Computed values

Crystal, Symmetry, Case, Functional, Remark, Result, measured
ScNi2P2, I4/mmm, -, PET-OMat-S (machine-learned potential), -, Hill-averaged shear modulus GH 66.65 GPa; Young's modulus (Voigt–Reuss–Hill average) 175.2 GPa; C11 252.6 GPa; C12 71.65 GPa; C13 128.4 GPa; C33 270.5 GPa, -
Au1 Fe2 Ni3, P4/mmm, keeping the Fe2Ni3Cu lattice, rev-vdW-DF2, -, D(E) averaged from about 0.2 eV below to about 0.2 eV above EF 0.725 states/eV per atom; spin polarisation of the electronic states near the Fermi level -31.25 %; maximum atom-resolved spin moment 2.419 μB, -
Na1 S1 Te1 Y1, R3m, -, N12-SX, -, atomic volume 27.5 Å3/atom, -
Ag2CuAuGa8, I4/mmm, -, HSE, -, bulk modulus 64 GPa, -
Fe1 La2 O6 Zn1, R-3, -, r²SCAN, doubtful, lowest zone-centre optic mode frequency (negative when imaginary) -54.84 cm⁻¹, -
Sc3Pd2Ag, P4/mmm, -, PBEsol+DMFT, -, largest long-lived d-shell local moment in the paramagnetic state 0.000 μB; instantaneous d-shell moment (maximum over sites) 0.741 μB; m*/m_band 1.004, -
Sn6S3Te2Se, Cm, -, GGA-PBEsol, -, "Hill-averaged shear modulus GH 26.56 GPa; Young's modulus (Voigt–Reuss–Hill average) 66.99 GPa; highest zone-center phonon frequency of the computed cell 168.9 cm⁻¹; alloy formation enthalpy from the Cm parent compounds Sn2STe and Sn2SSe 5.461 meV/atom; Poisson's ratio from the Hill-averaged bulk and shear moduli 0.261; speed of sound (longitudinal, polycrystalline) 3.706 km/s", -
LaNbO4, Cmc21, -, TM, -, computed band gap 3.04 eV, "LaNbO4 (monoclinic fergusonite, C2/c): band gap 4.35 eV (powder, UV-vis diffuse reflectance)"
C1 Hf1 Se1 Zr1, P63mc, -, PET-MAD-S 1.6 (machine-learned potential), -, atomic volume 16.1 Å3/atom, -
Ca1 Se4 Sn3, Cmmm, -, PET-OMat-S (machine-learned potential), -, lowest zone-centre optic mode frequency (negative when imaginary) -27.05 cm⁻¹, -
Cl1 F1 I1 Sc1, R3m, -, HSE06+D3(BJ), -, computed direct band gap 2.612 eV; Hill-averaged shear modulus GH 16.82 GPa; Young's modulus (Voigt–Reuss–Hill average) 44.17 GPa; C11 106.6 GPa; C12 63.42 GPa; C13 10.95 GPa, -
Br5 Ca2 Cd1 I1, Cm, -1.2% axial strain in the [010] direction, HSE06+D3(BJ), without LO-TO splitting, highest-frequency Γ mode without LO–TO splitting 244 cm⁻¹, -